Task: estimate the GFN1-xTB (tight binding) result for B5N6Sb (space group R32, #155).
Answer: V/N 10 Å³/atom

Task: estimate the EAM (force field) result for Ag3Au5 (space group I4/mmm, #139) (ε_biax = +2% in the (110) plane).
Answer: V/N 17 Å³/atom

Q: What does GFN1-xTB (tight binding) give for CGe2Si (space group P-4m2, #115) (ε_biax = +1% in the (001) plane)?
A: The V/N is 18 Å³/atom.

Task: estimate the PET-MAD-S 1.6+D3(BJ) (machine-learned potential) result for cubic double perovskite GaO6SbSr2 (ε_biax = +1% in the (110) plane).
Answer: V/N 12 Å³/atom

Task: estimate the GGA-PBE result for HfZr3O8 (space group I-42m) (-2.4% biaxial strain in the (001) plane).
Answer: V/N 11 Å³/atom

Q: What does PET-OMAD-S (machine-learned potential) give for Al6AsP5 (space group Cm, #8)?
A: The V/N is 21 Å³/atom.

Q: What does PW91 give for Y4Pd4AlBi (space group P4/m)?
A: The V/N is 22 Å³/atom.

Task: estimate the GGA-PBEsol result for ordered Ga0.25Al0.75N (space group Pm, #6) (+2.4% [100] uniaxial strain).
Answer: V/N 11 Å³/atom

Task: estimate the GGA-PBE result for cupric oxide (space group Fm-3m, #225) (under 8 GPa).
Answer: V/N 9 Å³/atom
Experiment gives CuO (C2/c) at ambient pressure a volume of 10.13 Å³/atom (diffraction).

Q: What does GGA-PBE give for N2OZr2 (space group P21/m, #11) (ε_biax = -1.5% in the (001) plane)?
A: The V/N is 13 Å³/atom.

Task: estimate the MACE-MPA-0 (machine-learned potential) result for Cd2Co3MgO6 (space group P3m1, #156).
Answer: V/N 14 Å³/atom

Task: estimate the MACE-MPA-0 (machine-learned potential) result for ScYAl2O6 (space group R3).
Answer: V/N 10 Å³/atom